HSE06 gives Sn substituting for Pb in a sheet of PbI2 (1 in 12) a calculated largest energy gap near the Fermi level of 2.908 eV and a calculated energy gap between occupied and unoccupied states of 2.908 eV. HSE06 predicts that ordered SnGe1.5Si0.5N4 (R3m, rhombohedral) has a calculated largest energy gap near the Fermi level of 2.813 eV and a calculated energy gap between occupied and unoccupied states of 2.813 eV. DSH predicts that a Sb_Bi center (6-fold site) in β-bismuth niobate (1/4 substitution) has a calculated largest energy gap near the Fermi level of 4.378 eV and a calculated energy gap between occupied and unoccupied states of 4.378 eV. Experiment gives BiNbO4 (P-1) an optical gap of 3.36 eV (at an unstated temperature, by diffuse reflectance, on a polycrystal). HISS+SOC gives Cs2PtSSe (Imm2) a calculated largest energy gap near the Fermi level of 2.661 eV and a calculated energy gap between occupied and unoccupied states of 2.661 eV.